[vdW-DF-C09] Bi2 Po1 Se2 (R3m), atomically thin sheet, 1L (remark: doubtful): ionization energy = 6.0 eV
[HSEsol] Cd4 Hg1 S4 Te1 (Imm2), (100) surface plane, 8.5 Å thick film: ionization energy = 5.8 eV
[N12] Al1 Ga1 In2 Te4 (I-42m), (100) surface plane, 8.3 Å thick film: ionization energy = 4.9 eV
[HSE12s] Cl3 Co1 (R-3), atomically thin sheet, 3L: ionization energy = 8.5 eV
[r²SCAN] Ga2 In3 P5 (C2), (100) surface plane, 18.0 Å thick film: ionization energy = 4.8 eV
[r²SCAN] Br4 Cl2 Rb2 Te1 (I4/m), (101) surface plane, 12.2 Å thick film: ionization energy = 6.3 eV
[GGA-PBEsol] O4 Si1 Sr2 (Fddd), (010) surface plane, 12.7 Å thick film: ionization energy = 4.9 eV
[HSE] O7 Sc2 V2 (C2/m), (010) surface plane, 4.4 Å thick film: ionization energy = 4.2 eV
[r²SCAN] O2 Ti1, (001) slab, around 7 Å in thickness: ionization energy = 6.0 eV
[LDA] Ag2 Cr1 F8 Ga1 (Cmmm), (010) surface plane, 7.6 Å thick film: ionization energy = 6.6 eV
[HSE] Cu1 Ge2 P3 (Cc), (010) surface plane, 11.3 Å thick film: ionization energy = 5.0 eV
[HSE] Ir1 K1 S2 (P-3m1), (11-20) surface plane, 7.3 Å thick film: ionization energy = 4.0 eV
[HSE12s] O3 Sr2 Zn1 (C2/c), (001) surface plane, 11.8 Å thick film: ionization energy = 5.6 eV
[rev-vdW-DF2] Ge2SSe (Pmc21), sheet, 4 layers (remark: doubtful): ionization energy = 4.5 eV; vs experiment: Ge2SSe (alloy, Pnma): ionisation energy 5.6 eV (XPS)
[LDA] Sc2 Se3 (P2_1/m), (010) surface plane, 7.6 Å thick film: ionization energy = 6.2 eV
[GGA-PBEsol] As2 In5 N2 P1 (Imm2), (100) surface plane, 3.9 Å thick film: ionization energy = 5.4 eV
[SG4] P5 Sb1 (P2_1/m), (001) surface plane, 5.4 Å thick film: ionization energy = 4.9 eV
[r²SCAN] F5 Fr2 O1 V1 (I4mm), (100) surface plane, 6.3 Å thick film: ionization energy = 7.8 eV
[LDA] H4 K1 Mg1 Rb1 (I4mm), (100) surface plane, 10.1 Å thick film: ionization energy = 3.4 eV
[r2SCAN+SOC] Cl2 Rb1 (I4/mmm), (100) surface plane, 9.0 Å thick film: ionization energy = 6.1 eV
[rVV10] As1 Cu1 O2 (P-1), atomically thin sheet, 1L: ionization energy = 4.7 eV
[WC] S1 Te1 W1 (Pm), atomically thin sheet, 2L: ionization energy = 4.9 eV
[HISS] Ca1 Cl2 O4 (Ccce), atomically thin sheet, 2L: ionization energy = 6.2 eV
[r²SCAN] Pb2 S3 Sn1 (Pmmn), (010) surface plane, 18.6 Å thick film: ionization energy = 4.3 eV